DFT-PBEsol gives the (1 0 0) surface of intermetallic Pt₂Cu in Pnma (d_slab = 7.6 Å) a work function of 5.46 eV. DFT-PBEsol predicts that Ag substituting for In (AgIn) in D019 Ni₃In (site fraction 1/6) (remark: doubtful) has a net spin moment of the cell of 4.454 μB. OFR2 gives intermetallic CdIn₈ in I4/mmm a calculated band gap of 0.00 eV. optPBE-vdW gives the (001) surface of V4SbSe8 in F-43m (5.1 Å film) (remark: doubtful: it includes the strain energy of another functional's geometry) a surface energy of 0.32 J/m². WC gives MgHfTiAg in Cmm2 a density of states within about 0.4 eV of the Fermi level of 0.691 states/eV per atom. DFT-r2SCAN gives Sr₂TlSbO₆ in R-3 a lattice constant a of 5.896 Å and a lattice constant c of 13.99 Å. r²SCAN+SOC predicts that the (0001) surface of Ag₃Te (silver telluride) in P6₃/mmc (d_slab = 4.7 Å) has a surface energy of 0.66 J/m². PET-OMat-S (machine-learned potential) gives the (1 1 0) surface of intermetallic CoPtCu in I4mm (d_slab = 11.3 Å) a surface energy of 1.99 J/m². DFT-r2SCAN predicts that Mn substituting for Nb (MnNb) in rock-salt NbC (site fraction 1/16) has a density of states within about 0.4 eV of the Fermi level of 0.388 states/eV per atom, a spin polarisation near the Fermi level of 8.83 % and a largest spin moment on one atom of 3.243 μB. DFT-r2SCAN predicts that Sn substituting for Nb (SnNb) in intermetallic Nb₃Mo₅ in Im-3m (site fraction 1/12) has a substitution energy of 1.35 eV. DFT-PBEsol predicts that KAgF₅ (potassium silver fluoride) in C2/m has an elastic Debye temperature of 241.0 K. DFT-r2SCAN gives the (1 0 1) surface of LaRu₂Sb₂ (lanthanum ruthenium antimonide) in I4/mmm (d_slab = 12.3 Å) a work function of 4.54 eV. PBEsol+DMFT gives MnGe₂Cl₆ in C2/m a largest lasting moment of a d shell in the paramagnet of 4.861 μB and a largest instantaneous moment of a d shell of 4.875 μB. vdW-DF2 gives a slab model of the (110) surface of CaP₃ (calcium phosphide) (thickness ≈ 11 Å, Sb substituted for the outermost P) a work function of 4.28 eV. DFT-HSE06 predicts that As substituting for N (AsN) (next to 3 Ta and 2 Y) in YTa₂N₄ (yttrium tantalum nitride) in Cmcm (site fraction 1/24) has a density of states within about 0.4 eV of the Fermi level of 0.112 states/eV per atom. optB88-vdW predicts that a sheet of TaSe2 in R-3m (2 layers) has a calculated band gap of 0.00 eV. In experiments on bulk TaSe2 (P63/mmc), the band gap is 0 eV (a metal, no gap). PET-OMat-S (machine-learned potential) predicts that KMgSbBr₄Cl₂ in C2 has a volume of 34.5 Å³ per atom. DFT-PBEsol gives the (10-10) surface of Rh2Pd7 in P-31m (8.2 Å film) a work function of 4.84 eV. DFT-r2SCAN predicts that Ti₂Si (titanium silicide) in P-62m has a lattice constant a of 6.866 Å, a lattice constant c of 3.461 Å, a density of 4.365 g/cm³, a mean distance to the nearest neighbour of 2.581 Å and a mean distance from Si to its 9 nearest neighbours of 2.639 Å. DFT-HSE06 predicts that intermetallic La₅IrGa₂ in Pbam has a density of states within about 0.4 eV of the Fermi level of 0.790 states/eV per atom. DFT (LDA) gives the (1 0 0) surface of intermetallic Sc₃Ir₂Cu in Cmmm (d_slab = 9.1 Å) a work function of 3.50 eV. PET-OMAD-S (machine-learned potential) gives In₄Al₂P₃Sb₂As in R3 a bulk modulus of 56 GPa. DFT (LDA) predicts that a neutral missing Ba atom (VBa) in intermetallic Ba₂Zn₃In₂ in C2/m (simulation box of 28 atoms) has a density of states within about 0.4 eV of the Fermi level of 0.647 states/eV per atom. DFT-PBEsol predicts that the (1 0 0) surface of ZrIrAs (zirconium iridium arsenide) in Imm2 (d_slab = 4.1 Å) has a surface energy of 1.81 J/m².